Simulation summary

- orthorhombic tridymite (silicon dioxide) [C2221]: DFT (PBE) theoretical band gap 5.54 eV [expt.: SiO2 (quartz, P3121): band gap = 9.0 eV (approximate)]
- matlockite-type SrFCl: DFT (PBEsol) theoretical band gap 5.75 eV
- cubic aluminum antimonide (AlSb) [F-43m], (110) surface, 17.6 Å thick: PBEsol+D3(BJ) theoretical band gap 0.60 eV [expt.: bulk AlSb (zincblende, F-43m): band gap = 1.6 eV (0 K)]
- Cr2BrCl5, two-dimensional crystal: HSEsol theoretical band gap 3.74 eV
- monoclinic MgZn3O4 (magnesium zinc oxide) [Cm], (010) surface, 8.1 Å thick: r2SCAN meta-GGA theoretical band gap 2.18 eV [expt.: Mg0.25Zn0.75O (alloy, wurtzite, P63mc): band gap = 3.8 eV (film, 300 K, optical absorption)]
- 3R-WS2 [R3m], sheet, 3 layers: r2SCAN+rVV10 theoretical band gap 1.25 eV [expt.: WS2 (R3m): optical gap = 1.95 eV (film, 1 layer, 295 K, micro-photoluminescence peak)]
- tetragonal Ni-Au-In compound Ni3AuIn2 [I4mm], (100) surface, 3.9 Å thick: DFT (PBEsol) theoretical band gap 0.00 eV
- orthorhombic Fe2SeTe [Pmmn]: DFT-LDA theoretical band gap 0.00 eV
- trigonal NbSeTe [P-3m1], two-dimensional crystal, 5 ML: rev-vdW-DF2 theoretical band gap 0.00 eV
- CdAlGaSe4 [I-4]: DFT-LDA theoretical band gap 1.54 eV
- cubic Zr3SiO8 [P-43m]: HSE06@PBE theoretical band gap 5.92 eV
- tetragonal TaVC2 (tantalum vanadium carbide) [P4/mmm], (110) surface, 8.6 Å thick: r2SCAN meta-GGA theoretical band gap 0.00 eV
- rhombohedral K2SeBr3Cl3 [R-3m]: HSEsol theoretical band gap 2.64 eV
- alpha-cristobalite germania: LAK theoretical band gap 3.90 eV [expt.: GeO2 (rutile, P42/mnm): band gap = 4.68 eV (10 K, optical absorption)]
- orthorhombic AlIn3P3As [Amm2]: DFT (PBE) theoretical band gap 0.72 eV
- HfZrSeS5, two-dimensional crystal: HSEsol theoretical band gap 1.78 eV
- orthorhombic KAgAlF5 (potassium silver aluminum fluoride) [Pmmm]: GW (G0W0@PBE) theoretical band gap 6.84 eV
- vaesite (nickel disulfide), (110) surface, 7.8 Å thick: r2SCAN meta-GGA theoretical band gap 0.00 eV [expt.: bulk NiS2 (Pa-3): band gap = 0.27 eV]
- hexagonal NaNbSeS [P-6m2], (11-20) surface, 3.4 Å thick: DFT-LDA theoretical band gap 0.00 eV
- β-Ga2Se3 [Cc], (010) surface, 6.0 Å film: HSE06@PBE theoretical band gap 2.34 eV [expt.: bulk Ga2Se3 (β, Cc): band gap = 1.98 eV (300 K, indirect, optical absorption)]
- cotunnite-type barium chloride: HSE06@PBE theoretical band gap 6.44 eV
- BAs [P63/mmc], sheet, 2 layers: HSE03 theoretical band gap 0.50 eV [expt.: bulk BAs (zincblende, F-43m): band gap = 1.83 eV (single crystal, UV-Vis transmission)]
- Al3In2GaTe2Se4, two-dimensional crystal: DFT (PBEsol) theoretical band gap 1.88 eV
- hexagonal KSn2AsBr2 [P-6m2], (11-20) surface, 4.2 Å thick: r2SCAN meta-GGA theoretical band gap 1.46 eV